{"compound": "Be35 Mo1 O36", "space_group": "P3m1, trigonal", "method": "r²SCAN0", "V/N [A^3/atom]": 7.0}
{"compound": "Mn3Al2Ge", "space_group": "Cmmm", "method": "DFT (r2SCAN)", "V/N [A^3/atom]": 13.9}
{"compound": "Fe1 Ge3 V12", "space_group": "Pmmm, orthorhombic", "method": "DFT (r2SCAN)", "V/N [A^3/atom]": 13.1}
{"compound": "four-layer hexagonal barium ruthenate", "experiment": "BaRuO3 (R-3m): volume = 13.78 Å³/atom (diffraction)", "method": "DFT (r2SCAN)", "V/N [A^3/atom]": 13.7}
{"compound": "Ca3MgTe4", "space_group": "Cmmm", "method": "DFT (r2SCAN)", "V/N [A^3/atom]": 31.0}
{"compound": "Cu1 Fe48 Sn15", "space_group": "Fmm2, orthorhombic", "method": "DFT (r2SCAN)", "V/N [A^3/atom]": 14.0}
{"compound": "antifluorite potassium selenide", "space_group": "Fm3̄m, cubic", "experiment": "volume = 37.69 Å³/atom (diffraction)", "method": "r²SCAN+rVV10", "V/N [A^3/atom]": 37.0}
{"compound": "Al1 Tc2 Ti3", "space_group": "P4/mmm, tetragonal", "method": "DFT (r2SCAN)", "V/N [A^3/atom]": 15.3}
{"compound": "Ca1 P2 Sr1", "space_group": "P6̄2m, hexagonal", "method": "DFT (r2SCAN)", "V/N [A^3/atom]": 26.2}
{"compound": "Al1 Ni5 Sc12", "space_group": "Immm, orthorhombic", "method": "DFT (r2SCAN)", "V/N [A^3/atom]": 19.4}
{"compound": "Cu8Ti15WO40", "space_group": "P1", "method": "DFT (r2SCAN)", "V/N [A^3/atom]": 10.7}
{"compound": "Pt1 Sc1 Zr1", "space_group": "Pnma, orthorhombic", "method": "DFT (r2SCAN)", "V/N [A^3/atom]": 20.4}
{"compound": "CuIn31O32", "space_group": "I4mm", "method": "DFT (r2SCAN)", "V/N [A^3/atom]": 18.1}
{"compound": "Se4 V5", "space_group": "I4/m, tetragonal", "system": "no spin", "method": "DFT (r2SCAN)", "V/N [A^3/atom]": 15.9}
{"compound": "Nb3 Te8 V1", "space_group": "P6̄m2, hexagonal", "method": "r²SCAN+rVV10", "V/N [A^3/atom]": 27.1}
{"compound": "YPd2Sn", "space_group": "Fm-3m", "experiment": "volume = 18.81 Å³/atom (diffraction)", "method": "DFT (r2SCAN)", "V/N [A^3/atom]": 19.2}
{"compound": "Ca16TiGe15N32", "space_group": "I-4", "method": "r²SCANh", "V/N [A^3/atom]": 13.1}
{"compound": "Ga1 Nb5 Sn2", "space_group": "I4/mcm, tetragonal", "experiment": "volume = 18.13 Å³/atom (diffraction)", "method": "DFT (r2SCAN)", "V/N [A^3/atom]": 18.4}
{"compound": "Ag5 Au5 Zn2", "space_group": "C2/m, monoclinic", "method": "DFT (r2SCAN)", "V/N [A^3/atom]": 16.9}
{"compound": "Tl2TeO2F4", "space_group": "C2/m", "method": "r²SCAN+rVV10", "V/N [A^3/atom]": 16.3}
{"compound": "zinc silicate-III", "space_group": "Pnma, orthorhombic", "experiment": "Zn2SiO4 (R-3): volume = 12.42 Å³/atom (diffraction)", "method": "r²SCANh", "V/N [A^3/atom]": 12.3}
{"compound": "Ge3N4", "space_group": "P31c", "method": "r²SCAN+rVV10", "V/N [A^3/atom]": 12.3}
{"compound": "La3 Ni1 Pt1", "space_group": "R3, rhombohedral", "method": "DFT (r2SCAN)", "V/N [A^3/atom]": 26.8}
{"compound": "Al1 Ce2 Ge6", "space_group": "C2/m, monoclinic", "method": "DFT (r2SCAN)", "V/N [A^3/atom]": 21.3}